First-principles data

When AlAgSTe (Pmm2, No. 25) is calculated with PBEsol, the volume per atom is 24 Å³/atom.
When Hf2SSe3 (P3m1) (-1.2% uniaxial strain along [11-20]) is calculated with PET-OMat-S+D3(BJ) (machine-learned potential), the volume per atom is 23 Å³/atom.
When Ta₂WC₃ (C2/m, No. 12) (+1.2% strain applied along the [010] axis) is calculated with PET-OMAD-S (machine-learned potential), the volume per atom is 11 Å³/atom.
We ran r²SCAN on thorium hexaboride (Pm3̄m, No. 221) (biaxial ε∥ = -0.8%, (001) plane) and found that its volume per atom is 10 Å³/atom. Measurements on unstrained ThB6 (Pm-3m) find a volume of 9.80 Å³/atom (diffraction).
We ran GFN1-xTB (tight binding) on ordered Ge₀.₆₂₅Si₀.₃₇₅ (P3m1, No. 156) and found that its volume per atom is 23 Å³/atom.
When Ba4GeSeTe4 (R3m) is calculated with PBEsol, the volume per atom is 38 Å³/atom.
We ran r²SCAN on AgPbAs (P42/mmc) and found that its volume per atom is 28 Å³/atom.
When TiNbCo₂Si₂ (P2₁/m, No. 11) is calculated with PBEsol, the volume per atom is 13 Å³/atom.
We ran LDA on β-PtI2 (P21/c) and found that its volume per atom is 28 Å³/atom.
We ran SevenNet-l3i5 (machine-learned potential) on Lu₂VCrO₆ (P4/mmm, No. 123) and found that its volume per atom is 11 Å³/atom.
When half-Heusler ScNiBi (biaxial ε∥ = -0.8%, (001) plane) is calculated with PBEsol, the volume per atom is 19 Å³/atom.
When ordered ZnS₀.₆Se₀.₄ (R3m, No. 160) is calculated with PBEsol+D3, the volume per atom is 20 Å³/atom.
When PbZnS2 (P3m1) is calculated with rev-vdW-DF2, the volume per atom is 26 Å³/atom.
When TaNb5N6 (C2/m) (+1% biaxial strain in the (001) plane) is calculated with PET-MAD-S 1.6 (machine-learned potential), the volume per atom is 11 Å³/atom.
We ran r²SCAN on LaPbAlNbO₆ (F4̄3m, No. 216) (under 10 GPa) and found that its volume per atom is 12 Å³/atom.
We ran r²SCAN on RuPdGe₂ (Pmn2₁, No. 31) (biaxial ε∥ = +1.5%, (100) plane) and found that its volume per atom is 16 Å³/atom.
When PbCdI4 (P3m1) (+1.2% biaxial strain in the (0001) plane) is calculated with LDA, the volume per atom is 37 Å³/atom.
We ran PBE on CuAu-ordered GaAlN2 (P-4m2) and found that its volume per atom is 11 Å³/atom.
We ran PBEsol on face-centered cubic elemental silver and found that its volume per atom is 17 Å³/atom. When it is measured, the volume is 17.06 Å³/atom (diffraction).
When ordered Mg₀.₃₇₅Zn₀.₆₂₅Te (Pm, No. 6) is calculated with MACE-MPA-0+D3(BJ) (machine-learned potential), the volume per atom is 30 Å³/atom.
When alpha-molybdic oxide (+1% strain applied along the [100] axis) is calculated with rev-vdW-DF2, the volume per atom is 13 Å³/atom. Experimentally, unstrained MoO3 (Pnma) has a volume of 12.69 Å³/atom (diffraction).
We ran PBEsol on ordered Sn₀.₂₅Si₀.₇₅O₂ (P3m1, No. 156) and found that its volume per atom is 19 Å³/atom.
We ran MACE-MPA-0 (machine-learned potential) on Mg₂Dy (P6₃/mmc, No. 194) and found that its volume per atom is 26 Å³/atom.
When ordered Sc₀.₈₇₅Al₀.₁₂₅N (Fmm2, No. 42) is calculated with PBEsol, the volume per atom is 13 Å³/atom.
When silicon (I4/mmm, No. 139) is calculated with SCC-DFTB (tight binding) (remark: doubtful: it relaxed to a cell whose proportions differ from the given one's by over 8%), the volume per atom is 17 Å³/atom. When Si (Fd-3m) is measured, the volume is 20.02 Å³/atom (298 K, diffraction).
We ran PBEsol on NiAs-type molybdenum mononitride (biaxial ε∥ = +0.75%, (112̄0) plane) and found that its volume per atom is 10 Å³/atom. Experimentally, unstrained MoN (P63mc) has a volume of 10.01 Å³/atom (diffraction).
We ran PBE on zincblende gallium(III) nitride (F4̄3m, No. 216) (biaxial ε∥ = -0.75%, (001) plane) and found that its volume per atom is 12 Å³/atom. As measured, unstrained GaN (P63mc) has a volume of 11.52 Å³/atom (diffraction).
We ran PBEsol on TiZr₂O₆ (Immm, No. 71) (under 4 GPa) and found that its volume per atom is 10 Å³/atom.
We ran GFN1-xTB (tight binding) on rocksalt lead(II) selenide (-3% strain applied along the [111] axis) and found that its volume per atom is 26 Å³/atom. When unstrained PbSe (Fm-3m) is measured, the volume is 28.45 Å³/atom (120 K, diffraction).
When Fe7Co (P-6m2) (at 4 GPa) is calculated with PET-OMAD-S (machine-learned potential), the volume per atom is 10 Å³/atom.
When γ-tellurium dioxide is calculated with PET-OMAD-S+D3(BJ) (machine-learned potential) (remark: doubtful: it relaxed to a cell whose proportions differ from the given one's by over 8%), the volume per atom is 14 Å³/atom. Experiment gives it a volume of 15.23 Å³/atom (diffraction).
When 2H delafossite copper gallium oxide is calculated with WC, the volume per atom is 11 Å³/atom. Experimentally, CuGaO2 (R-3m) has a volume of 11.32 Å³/atom (diffraction).